With r²SCAN+rVV10, we obtain for monoclinic Ba₃In₂P₄ in C2/c a net spin moment of 0.00 μB/atom.

With DFT-r2SCAN, we obtain for NiAs-type PtSn in P6₃/mmc a ρ of 12.84 g cm⁻³, a signed distance to the hull of all other phases (positive above) of -103 meV atom⁻¹, a cohesion energy of 5.08 eV atom⁻¹ and a N(E_F) of 0.34 per eV per atom. Experimentally, it has a density of 13.18 g/cm³ (niggliite, nickeline group).

Calculations on POI2Br in P-1 with rev-vdW-DF2 yield a net spin moment of 0.00 μB/atom.

Calculations on rhombohedral La₂CoRuO₆ in R-3 with r²SCAN+U yield a heat of formation of -2.59 eV atom⁻¹.

With r²SCAN+rVV10, we obtain for CuTa2NbS6 in P6322 (no spin) a ρ of 6.72 g cm⁻³, a cohesion energy of 5.75 eV atom⁻¹ and a N(E_F) of 0.55 per eV per atom.

With DFT-PBE, we obtain for ScOs4B4 in F-43m (no spin) a heat of formation of 0.01 eV atom⁻¹.

With DFT-r2SCAN, we obtain for orthorhombic TlCuTe in Pnma a heat of formation of -0.20 eV atom⁻¹.

With DFT-r2SCAN, we obtain for cubic ScPtZn₂ in Fm-3m a ρ of 10.10 g cm⁻³, a signed distance to the hull of all other phases (positive above) of 53 meV atom⁻¹, a cohesion energy of 3.89 eV atom⁻¹ and a N(E_F) of 0.32 per eV per atom.

With DFT-r2SCAN, we obtain for orthorhombic Np₃Pt₂Ga₉ in Immm a ρ of 10.89 g cm⁻³, a signed distance to the hull of all other phases (positive above) of 45 meV atom⁻¹, a cohesion energy of 4.20 eV atom⁻¹ and a N(E_F) of 0.35 per eV per atom.

With r²SCAN+rVV10, we obtain for AcMoBO6 in P21 a heat of formation of -2.89 eV atom⁻¹.

With r²SCAN+U, we obtain for trigonal VTeCl₆ in P-31m a heat of formation of -0.98 eV atom⁻¹.

Calculations on ZrZn in R-3m with DFT-r2SCAN yield a volume of 18.2 Å³ per atom. Measurements on ZrZn (Pm-3m) find a volume of 18.56 Å³/atom (diffraction).

Calculations on orthorhombic RbFeO₂ (rubidium ferrite) in Pna2₁ with r²SCAN+U yield a net spin moment of 0.00 μB/atom.

With PBE0, we obtain for rhombohedral LiLuO₂ in R-3m a heat of formation of -2.96 eV atom⁻¹.

Calculations on monoclinic PCl₃ (phosphorus(III) chloride) in P2₁ with r²SCAN+D4 yield a volume of 28.2 Å³ per atom.

Calculations on rhombohedral Na₄Fe₃O₈ in R-3m with r²SCAN+U (remark: the magnetic order is undecided) yield a maximum local magnetic moment of 3.40 μ_B, a spontaneous magnetization of 0.87 T and an energy of the lowest non-ferromagnetic order relative to the ferromagnetic state of 1 meV per magnetic atom.

Calculations on monoclinic MoSI in P2₁/m with DFT-r2SCAN yield a volume of 27.2 Å³ per atom.

With DFT-r2SCAN, we obtain for NaLi5(CO3)3 in P1 a r2SCAN electronic dielectric constant of 2.32.

Calculations on orthorhombic Sr₄VSb₃O₁₄ in Pmc2₁ with r²SCAN+U yield a ρ of 5.59 g cm⁻³ and a signed distance to the hull of all other phases (positive above) of 56 meV atom⁻¹.

With DFT-r2SCAN, we obtain for triclinic BaFe₄S₇ in P1 a net spin moment of 0.00 μB/atom.

Calculations on monoclinic CaCu₂F₇ in C2/c (element: Cu) with PBEsol+U+V yield an average linear-response Hubbard U of 9.00 eV, a mean extended Hubbard parameter V for metal–ligand pairs (linear response) of 1.31 eV and a d-projected weight at the valence-band maximum (VBM) within PBEsol+U+V of 21 %.

With DFT-r2SCAN, we obtain for NiCuBe2 in Fm-3m a net spin moment of 0.00 μB/atom.

Calculations on orthorhombic Cs₂HgSe₂ in Pbam with r²SCAN+rVV10 yield a volume of 40.0 Å³ per atom. Experiment gives it a volume of 39.83 Å³/atom (100 K, diffraction).

Calculations on cubic Mg₃Ag₈Ga₅ in Pm-3m with DFT-r2SCAN yield a bulk modulus K of 81 GPa.